1. Pb2Sn2SeSTe2 (space group Pm), -1% biaxial strain in the (001) plane: PET-OMAD-S (machine-learned potential) V/N 28.8 Å3/atom
2. Lu3CuS3Te2 (space group P-62m), +3% biaxial strain in the (10-10) plane: DFT (PBE) calculated Eg (direct) 1.604 eV
3. CuI (space group P4/nmm), -2% uniaxial strain along [110]: PBE+D3(BJ) (remark: without LO-TO splitting) highest phonon wavenumber at q = 0 (without LO–TO splitting) 159 1/cm; vs experimental value: unstrained CuI (zinc blende (gamma), F-43m): highest zone-centre phonon 133.3 cm⁻¹ (single crystal, 10 K, first-order Raman scattering)
4. TlAsGe2N4 (space group No. 82): PET-MAD-S 1.6 (machine-learned potential) V/N 13.9 Å3/atom
5. MnCaSb2 (space group No. 139), pressure: 8 GPa: PBEsol0 maximum atom-resolved spin moment 4.151 Bohr magnetons
6. KLiSe2 (space group P63/mmc): DFT (PBEsol) mh* (harmonic average over directions) 0.809 m0
7. Au2Ag (space group No. 63), (001) plane strained biaxially by -0.5%: EAM (force field) energy relative to the unstrained structure 0.242 meV/atom, average in-plane stress (tensile positive) -0.468 GPa
8. TiZrCa2O6 (space group No. 123): SevenNet-0 (machine-learned potential) lowest zone-centre optic mode frequency (negative when imaginary) -214.8 1/cm
9. CuAg2Co (space group No. 25), (001) plane strained biaxially by +1.5%: DFT (PBEsol) (remark: doubtful) mean magnitude of the group velocity on the Fermi surface 2.631 10⁵ m/s
10. Zn2SbBr (space group No. 160): DFT-LDA lowest zone-centre optic mode frequency (negative when imaginary) 28.86 1/cm
11. Ga7Cs (space group No. 166): DFT (PBEsol) density of electronic states g(E) within roughly 0.4 eV on either side of the Fermi level 0.156 states/eV per atom
12. Bi5Pb (space group No. 189): PBE+D3 V/N 31.4 Å3/atom
13. VZrHf2Se8 (space group No. 164), biaxially strained by +2% in the (0001) plane, cell otherwise fixed: PBE+D3(BJ) magnetic moment per atom 0.09 μ_B/atom
14. Ga4Au4Se6TeS (space group No. 38): DFT (PBE) E_form -0.22 eV atom⁻¹
15. BaCaF4 (space group P4/mmm): r2SCAN meta-GGA V/N 16.5 Å3/atom
16. AlGa3N4 (space group No. 156): MACE-MPA-0 (machine-learned potential) polycrystalline shear modulus in the Voigt-Reuss-Hill approximation 102.4 GPa, isotropic Young's modulus in the Voigt–Reuss–Hill (VRH) scheme 253.3 GPa, C11 312.4 GPa, C12 107.8 GPa, C13 62.70 GPa, C33 353.2 GPa
17. PbScY (space group No. 139): PET-OMat-S (machine-learned potential) V/N 27.5 Å3/atom
18. Ta4CN3 (space group No. 65): LAK V/N 11.1 Å3/atom
19. Os (space group P63/mmc): DFT (PBEsol) density of electronic states g(E) within roughly 0.2 eV on either side of the Fermi level 0.580 states/eV per atom, mean magnitude of the group velocity on the Fermi surface 8.055 10⁵ m/s
20. GeBi3SbSe7 (space group P3m1): r2SCAN meta-GGA (remark: doubtful: it includes the strain energy of another functional's geometry) E_form -0.34 eV atom⁻¹
21. tetragonal rutile SnO2, biaxially strained by +2% in the (110) plane, cell otherwise fixed: AM05 calculated Eg (direct) 0.467 eV; vs experimental value: unstrained SnO2 (rutile, P42/mnm): band gap 3.5 eV
22. SnSi7 (space group No. 6): LAK calculated band gap 0.49 eV
23. rutile HfO2, under uniaxial strain of +3% in the [110] direction: GW (G0W0 from LDA) calculated Eg (direct) 5.761 eV; vs experimental value: unstrained HfO2 (phase not stated): smallest direct gap 5.9 eV
24. ZnMn2CdTe4 (space group No. 160): PW91 me* 0.82 m0
25. MoRu (space group P-6m2), +1.6% biaxial strain in the (0001) plane: DFT (PBE) density of electronic states g(E) within roughly 0.2 eV on either side of the Fermi level 1.060 states/eV per atom, mean magnitude of the group velocity on the Fermi surface 4.440 10⁵ m/s, average in-plane stress (tensile positive) 7.857 GPa
26. CuNaH2O2 (space group No. 5): r2SCAN meta-GGA (remark: doubtful) mh* (harmonic average over directions) 2.561 m0
27. GaCuPCl (space group No. 24), biaxially strained by -1.5% in the (001) plane, cell otherwise fixed: GLLB-SC mh* (harmonic average over directions) 0.623 m0
28. SnAu2In (space group No. 216): MACE-MPA-0 (machine-learned potential) V/N 22.0 Å3/atom
29. GeSi2O6 (space group C222), +3.6% biaxial strain in the (100) plane: DFT (PBEsol) me* 0.53 m0
30. NiCoCaSb2 (space group No. 119): DFT (PBEsol) E_form -0.41 eV atom⁻¹
31. In3N2As (space group No. 44): DFT (PBE) (remark: doubtful: it includes the strain energy of another functional's geometry) E_form 0.12 eV atom⁻¹
32. PdBrCl (space group Cc), -2% uniaxial strain along [100]: rev-vdW-DF2 V/N 24.9 Å3/atom